In experiments on Li2Te (Fm-3m), the volume is 22.93 Å³/atom (diffraction). Li2Te (space group P4/nmm) was studied in r2SCAN meta-GGA, where its atomic volume equals 21 Å^3/atom.
LaPtCu4 (space group P-6m2) was studied in r2SCAN meta-GGA, where its DOS within ~0.2 eV of E_F equals 0.455 states/eV per atom, its polarization-averaged intraband plasma energy equals 4.293 eV, its free-carrier plasma energy in the ab plane equals 3.398 eV, its c-axis Drude plasma frequency equals 5.675 eV, its orientationally averaged ρλ figure of merit equals 15.13 10⁻¹⁶ Ω m² and its in-plane ρ_0 × λ (⊥ c) equals 20.92 10⁻¹⁶ Ω m².
Within SG4, InAl2P2As (space group I-4m2) is found to have a calculated direct gap E_g,dir of 1.617 eV.
PtSi2 (space group Fm-3m) (at the lattice parameters of NiSi2) was studied in HISS, where its calculated band gap equals 0.0 eV.
Pb4SnSe3Te2 (space group R3m) was studied in GFN1-xTB (tight binding), where its atomic volume equals 27 Å^3/atom.
Within PET-OMAD-S (machine-learned potential), Cd2HgZnTe4 (space group Pmm2) (remark: without LO-TO splitting) is found to have a highest-frequency Γ mode without LO–TO splitting of 175 cm-1.
WC-type ZrTe (under uniaxial strain of +1.5% in the [11-20] direction) was studied in CHGNet 0.3.0 (machine-learned potential) (remark: doubtful: it relaxed to a cell whose proportions differ from the given one's by over 8%), where its lowest optical phonon frequency at Γ (imaginary shown as negative) equals 110.7 cm-1.
Within WC, BaPdGeSi2 (space group I4mm) is found to have an atomic volume of 20 Å^3/atom.
Sc2TiRh3 (space group Cmmm) was studied in rMS-RPBEl (remark: doubtful: it includes the strain energy of another functional's geometry), where its formation energy equals -0.9 eV per atom.
Within r2SCAN meta-GGA, Mg2Pb3S5 (space group R-3m) is found to have a lowest optical phonon frequency at Γ (imaginary shown as negative) of 37.05 cm-1.
AgAlGeO4 (space group I-4) was studied in HSE06 hybrid DFT, where its calculated direct gap E_g,dir equals 3.916 eV.
Nb5Ni (space group Cmmm) was studied in PET-MAD-S 1.6 (machine-learned potential), where its lowest optical phonon frequency at Γ (imaginary shown as negative) equals 107.1 cm-1.
Within r2SCAN meta-GGA, CsTaOCl4 (space group C2) is found to have an atomic volume of 27 Å^3/atom.
Within r2SCAN meta-GGA, B3N2As (space group I-4m2) (at 7.5 GPa) is found to have a calculated direct gap E_g,dir of 1.340 eV.
HfTiSi (space group I4/mmm) was studied in optB88-vdW (remark: doubtful: it includes the strain energy of another functional's geometry), where its formation energy equals -0.7 eV per atom.
Within HSE06 hybrid DFT, Ga4Al2N4SbP (space group Cm) is found to have an atomic volume of 15 Å^3/atom.
Within SevenNet-0 (machine-learned potential), WPt5 (space group P-62m) (under uniaxial strain of +2% in the [1-100] direction) is found to have a lowest optical phonon frequency at Γ (imaginary shown as negative) of 62.70 cm-1.
RaPdI6 (space group R-3m) was studied in r2SCAN meta-GGA, where its atomic volume equals 40 Å^3/atom.
Within BEEF-vdW, Li2MgZnBi2 (space group P-4m2) is found to have an atomic volume of 26 Å^3/atom.
BaCu2P2 (space group P4/nmm) was studied in HISS, where its lowest optical phonon frequency at Γ (imaginary shown as negative) equals 84.28 cm-1.
Within HSE06 hybrid DFT, TaWMoSi6 (space group Fmm2) is found to have a formation energy of -0.4 eV per atom.
hexagonal perovskite Ba5Ta4O15 (under uniaxial strain of -1.6% in the [1-100] direction) was studied in HSE06 hybrid DFT (remark: without LO-TO splitting), where its highest-frequency Γ mode without LO–TO splitting equals 884 cm-1.
CaMg2ZnBi2N6 (space group P1) was studied in GGA-PBEsol, where its atomic volume equals 15 Å^3/atom.
BaRhZn2 (space group R3m) (at the lattice parameters of BaRhCu2) was studied in GGA-PBEsol, where its DOS within ~0.2 eV of E_F equals 0.470 states/eV per atom, its average electron speed at the Fermi level equals 4.262 10⁵ m/s, its polarization-averaged intraband plasma energy equals 3.655 eV, its free-carrier plasma energy in the ab plane equals 4.130 eV, its c-axis Drude plasma frequency equals 2.446 eV and its orientationally averaged ρλ figure of merit equals 20.27 10⁻¹⁶ Ω m².